Calculated properties

- hexagonal Pd2Si, -2% biaxial strain in the (11-20) plane: r2SCAN theoretical electronic band gap 0.00 eV [experiment: unstrained Pd2Si (P-62m): band gap = 0 eV (a metal, no gap)]
- Co7Ti3 in C2/m, at 10 GPa: r²SCAN-L theoretical electronic band gap 0.00 eV
- Hf2Pt2S10V in P-3m1: PBEsol+DMFT theoretical electronic band gap 0.00 eV
- BiSc in R-3m, on the lattice of AmBi: HSE06 theoretical electronic band gap 0.00 eV
- C6H4ClNO2 in P-1, at 3 GPa: HSE06+D3 theoretical electronic band gap 4.25 eV
- CH7Ga3O in P-1: LDA theoretical electronic band gap 2.50 eV
- Bi2GaLa in P6/mmm: BEEF-vdW theoretical electronic band gap 0.00 eV
- B3Ta in R-3m: SCAN theoretical electronic band gap 0.00 eV
- LaO4Ta in Pbca, +1.2% biaxial strain in the (001) plane: HSE06 theoretical electronic band gap 4.23 eV
- AsBiTl2 in I-42d: PBEsol theoretical electronic band gap 0.00 eV
- Sr2CuO2I in R-3m, -1.6% biaxial strain in the (0001) plane: HSE06 theoretical electronic band gap 4.10 eV
- Co2Fe3Ni7 in C2, +2% biaxial strain in the (001) plane, other dimensions held: mBEEF theoretical electronic band gap 0.00 eV
- NiS4W in P2/c: PBEsol+U theoretical electronic band gap 0.00 eV
- CuFSSr in P4/nmm, -3.6% uniaxial strain along [001], other dimensions held: M08-SO theoretical electronic band gap 5.60 eV [experiment: unstrained CuFSSr (P4/nmm): band gap = 3.1 eV]
- AlCu2GaS4 in I-4: HSE06 theoretical electronic band gap 2.65 eV
- Br3In2Na in Immm, Immm order: LDA theoretical electronic band gap 1.59 eV
- O9Si4Sr in P-6c2: evGW@r²SCAN theoretical electronic band gap 7.74 eV
- PbFCl-type FNdS: revM06 theoretical electronic band gap 3.55 eV [experiment: optical gap = 2.6 eV (tetragonal, PbFCl type, diffuse reflectance)]
- KS in Fm-3m: r2SCAN theoretical electronic band gap 0.00 eV
- S2Se in R-3m: PBEsol+D3(BJ) theoretical electronic band gap 0.55 eV
- Al2BaBi2O7 in R32: ωB97X theoretical electronic band gap 9.19 eV
- cubic NbO3Sr, at 10 GPa: r2SCAN theoretical electronic band gap 0.00 eV
- Fe5CoRh2 in P42/mmc: HSE06 theoretical electronic band gap 0.00 eV
- CoFeRh8 in Cmmm: OFR2 theoretical electronic band gap 0.00 eV
- PbSiGe2 in Amm2, +1.6% uniaxial strain along [100]: HSE06 theoretical electronic band gap 0.00 eV
- GaAlSTeSe in P1, -1.5% biaxial strain in the (100) plane: B3PW91 theoretical electronic band gap 3.19 eV
- Mn3Si in Fm-3m: r2SCAN theoretical electronic band gap 0.00 eV [experiment: band gap = 0 eV (metallic, no gap)]
- AgLaPd4 in F-43m: PBEsol+SOC theoretical electronic band gap 0.00 eV
- TaNbS4 in P-3m1, +2% biaxial strain in the (0001) plane, other dimensions held: HSE06+D3(BJ) theoretical electronic band gap 0.00 eV
- Ni8Ga in I4/mmm: HSEsol theoretical electronic band gap 0.00 eV
- AuBa2IO2 in R-3m: HSE03 theoretical electronic band gap 3.22 eV
- VCr7 in I4/mmm: r²SCAN+rVV10 theoretical electronic band gap 0.00 eV